DFT results

crystal	space group	case	method	remark	result	experimental value
niccolite (nickel monoarsenide)	-	P63/mmc starting geometry	r2SCAN	doubtful: it includes the strain energy of another functional's geometry	ΔE relative to Cmc21 3.22 meV per atom	-
cubic Co1 Fe2 Rh1	#225	-	PBEsol	-	volume per atom 12.1 Å3/atom	-
cubic Cs$_2$TeI$_6$ (cesium hexaiodotellurate(IV))	#225	-	MACE-MPA-0 (machine-learned potential)	-	volume per atom 49.5 Å3/atom	-
tetragonal Au1 Cs2 I6 Tl1	#123	4 GPa	r2SCAN	-	a 5.764 angstrom; lattice parameter c 11.38 angstrom; calculated density 6.274 g/cc; average distance from each atom to its closest neighbor 3.057 angstrom; distance from gold to the closest atom in its first coordination shell 2.735 angstrom; longest Au–neighbour distance in the first coordination sphere 2.735 angstrom	-
tetragonal Mg1 O4 Zn3	#115	uniaxial [110] strain of +1.5%	PBE0+D3(BJ)	-	calculated band-gap energy 3.62 eV	Mg1 O4 Zn3 (alloy, P63mc): band gap 3.83 eV (film, optical absorption)
cubic ruthenium tetraoxide	-	biaxially strained by +2.4% in the (111) plane	r2SCAN+D3(BJ)	-	strain energy 0.764 meV per atom; average in-plane stress (tensile positive) 0.653 GPa	-
LiNbO3-type InFeO$_3$	-	biaxially strained by +2% in the (11$\bar{2}$0) plane	PBEsol	not the ground state	magnetic moment per atom 0.64 μB per atom	-
monoclinic As3 Sb1 Ta5	#8	+2% (001) biaxial strain, out-of-plane dimension fixed	CHGNet 0.3.0 (machine-learned potential)	-	strain energy 7.145 meV per atom; average in-plane stress (tensile positive) 2.759 GPa	-
MnFe2Pd3Ni6	Pmm2	+2.4% biaxial strain in the (001) plane	optB88-vdW	-	magnetic moment per atom 1.19 μB per atom	-
Mo1 Pt1 S4	-	sheet	PBEsol	-	calculated band-gap energy 0.00 eV	-
rhombohedral Bi2 Fe1 O6 Sc1	#146	-	PBE	-	formation energy from the elements -1.77 eV per atom	-
2H-gallium monoarsenide	-	-	PBEsol	-	bulk modulus B$_0$ 70 GPa	GaAs (F-43m): bulk modulus 74.8 GPa (single crystal, 300 K, from single-crystal elastic constants)
tetragonal lanthanum oxide chloride	#129	biaxially strained by +3% in the (001) plane	PBE	-	volume per atom 20.3 Å3/atom	unstrained LaOCl (P4/nmm): volume 19.46 Å³/atom (diffraction)
Sc2SiGeO7	Cm	-	PBEsol	-	calculated density 3.824 g/cc; average distance from each atom to its closest neighbor 1.753 angstrom; a 6.478 angstrom; lattice parameter b 8.613 angstrom; lattice parameter c 4.823 angstrom; β (conventional cell) 102.4 °	-
rhombohedral O6 Te1 W1	#148	biaxially strained by +1% in the (0001) plane	PET-OMat-S (machine-learned potential)	-	volume per atom 13.1 Å3/atom	-
Mo3ReS6Se2	P3m1	+3% biaxial strain in the (0001) plane	GFN1-xTB (tight binding)	doubtful: it relaxed to a cell whose proportions differ from the given one's by over 8%	density of states N(E) averaged over approximately E$_F$ ± 0.4 eV 0.246 states/eV per atom; strain energy 17.35 meV per atom; average in-plane stress (tensile positive) 4.920 GPa	-
orthorhombic Cs2 Fe1 Mn1 S4	#44	-3% (001) biaxial strain, out-of-plane dimension fixed	optB88-vdW	not the ground state	max. atomic spin moment m$_s$ 2.172 μ_B	-
monoclinic Al1 Ga1 In2 N4	#8	-	AM05	-	volume per atom 13.1 Å3/atom	-
orthorhombic C3 Ti2 V1	#71	biaxially strained by -1% in the (100) plane	PET-OMAD-S (machine-learned potential)	-	volume per atom 9.3 Å3/atom	-
Nb1 S4 W1	-	sheet, uniaxially strained in-plane by +1%, normal to a shortest lattice vector	PBEsol	-	workfunction 5.97 eV	-
wurtzite SiGe	P63mc	+2.4% biaxial strain in the (0001) plane	r2SCAN	without LO-TO splitting	ω$_{max}$(Γ) 406 cm^-1	Si0.5Ge0.5 (diamond-type random alloy, Fd-3m): highest zone-centre phonon 490 cm⁻¹ (film, 300 K, Raman scattering)
In2Ga3AlSb6	P3m1	-	PBE	-	volume per atom 32.2 Å3/atom	-
orthorhombic Ca1 N1 Sb1 Zn2	#47	-	PBEsol	-	longest Ca–neighbour distance in the first coordination sphere 2.467 angstrom	-
tetragonal As1 Nb1 Si1	#129	-	AM05	without LO-TO splitting	ω$_{max}$(Γ) 435 cm^-1	-
Ta3W3Al2C4	P-3m1	-	PET-OMat-S (machine-learned potential)	-	C44 147.7 GPa	-
monoclinic C1 Hf1 N1 Ti1	#6	uniaxial [001] strain of +1.6%	LAK	-	calculated band-gap energy 0.00 eV	-
tetragonal Hf2 N5 Zr3	#139	-	MACE-MPA-0 (machine-learned potential)	-	volume per atom 12.0 Å3/atom	-
orthorhombic Cu2 Pb1 S4 Zn1	#31	-	PBEsol	-	formation energy from the elements -0.38 eV per atom	-
tetragonal Co1 Ni3 Si8	#123	-	LDA	-	a 3.761 angstrom; lattice parameter c 10.63 angstrom; calculated density 5.075 g/cc; average distance from each atom to its closest neighbor 2.288 angstrom	-
trigonal Se1 Te5 Zn6	#157	-	Stillinger-Weber (force field)	-	volume per atom 27.3 Å3/atom	-
Cu4Cl3Br	P3m1	-1.2% uniaxial strain along [1-100]	PBEsol	-	volume per atom 19.2 Å3/atom	-
monoclinic Ge1 Hf1 O7 Sc2	#8	-	MACE-MPA-0 (machine-learned potential)	-	minimum optical phonon frequency ω$_{min}$ at the Γ point (imaginary modes negative) 87.77 cm^-1	-